{"compound": "MnRb₂Se₂", "space_group": "Ibam", "system": "biaxially strained by +2.4% in the (100) plane, cell otherwise fixed", "method": "AM05", "net magnetic moment μ [μB/atom]": 1.00}
{"compound": "Au₃S₂TaTe₂", "space_group": "Cmm2", "method": "GGA-PBE", "conduction-band effective mass [mₑ]": 0.24}
{"compound": "AuSbSn₈", "space_group": "C222", "system": "(001) in-plane biaxial strain of -2.4%", "method": "r2SCAN meta-GGA", "remark": "doubtful: the k-mesh, or the interpolation on it, may be too coarse", "density of states N(E) averaged over approximately EF ± 0.2 eV [states/eV per atom]": 0.457}
{"compound": "rock-salt KCl", "space_group": "Fm-3m", "method": "GGA-PBEsol", "volume [Å³ per atom]": 30.5, "measured": "volume 30.94 Å³/atom (diffraction)"}